Simulation summary

Q: What does r2SCAN meta-GGA give for MgPdScSn (space group F-43m)?
A: The formation enthalpy is -0.6 eV per atom.

Q: What does r2SCAN meta-GGA give for F12K2RbRh3 (space group R-3m)?
A: The formation enthalpy is -2.2 eV per atom.

Q: What does r2SCAN meta-GGA give for Ru2ZrSi (space group Fm-3m)?
A: The formation enthalpy is -0.8 eV per atom.

Q: What does r2SCAN meta-GGA give for Hf2Nb2Rh (space group I4/mmm)?
A: The formation enthalpy is -0.4 eV per atom.

Q: What does r2SCAN meta-GGA give for BaInLa (space group P4/nmm)?
A: The formation enthalpy is -0.4 eV per atom.

Task: estimate the r2SCAN meta-GGA result for BrGd3O4 (space group Cmcm).
Answer: formation enthalpy -3.5 eV per atom

Task: estimate the r2SCAN+rVV10 result for C26H6F4N4S4 (space group P-1).
Answer: formation enthalpy 0.0 eV per atom

Q: What does r2SCAN+rVV10 give for Fr2GeSe4 (space group C2/m)?
A: The formation enthalpy is -0.9 eV per atom.

Task: estimate the r2SCAN+U+rVV10 result for Cl6HfV (space group P-31c).
Answer: formation enthalpy -1.9 eV per atom

Q: What does r2SCAN+rVV10 give for C6H4Cu2N2S2 (space group Ama2)?
A: The formation enthalpy is 0.0 eV per atom.

Task: estimate the r2SCAN meta-GGA result for AlGe7Zr4 (space group I-4m2).
Answer: formation enthalpy -0.6 eV per atom

Task: estimate the r2SCAN meta-GGA result for CoSc2Zn3 (space group R-3m).
Answer: formation enthalpy -0.3 eV per atom

Task: estimate the r2SCAN meta-GGA result for Ti3NbGa2N2 (space group P3m1).
Answer: formation enthalpy -1.2 eV per atom

Q: What does r2SCAN+U+rVV10 give for Cl2F2In2V (space group C2/m)?
A: The formation enthalpy is -1.8 eV per atom.

Q: What does r2SCAN+U give for MnNpCl5 (space group C2/c)?
A: The formation enthalpy is -2.0 eV per atom.

Q: What does r2SCAN meta-GGA give for AgCd2IO6 (space group R3)?
A: The formation enthalpy is -0.7 eV per atom.

Q: What does r2SCAN meta-GGA give for IrPSe (space group Pbca)?
A: The formation enthalpy is -0.7 eV per atom.

Task: estimate the r2SCAN+rVV10 result for Cs5Cr2S6 (space group P1).
Answer: formation enthalpy -1.2 eV per atom

Q: What does r2SCAN+rVV10 give for platinum(IV) fluoride (space group P2/c)?
A: The formation enthalpy is -1.4 eV per atom.
In experiments on PtF4 (Fdd2), the formation enthalpy is -681.2 kJ/mol (at 298 K, by solution calorimetry).

Task: estimate the r2SCAN meta-GGA result for Ba2PPd3 (space group Pmm2).
Answer: formation enthalpy -0.8 eV per atom

Q: What does r2SCAN meta-GGA give for Au2Si2Sr5 (space group Cmce)?
A: The formation enthalpy is -0.6 eV per atom.

Task: estimate the r2SCAN meta-GGA result for CuLaO6RuSr (space group Pc).
Answer: formation enthalpy -2.2 eV per atom

Q: What does r2SCAN+U give for B12Co2Na2O21 (space group C2/c)?
A: The formation enthalpy is -2.5 eV per atom.

Q: What does r2SCAN+U give for CoCrFeO4 (space group P4122)?
A: The formation enthalpy is -1.9 eV per atom.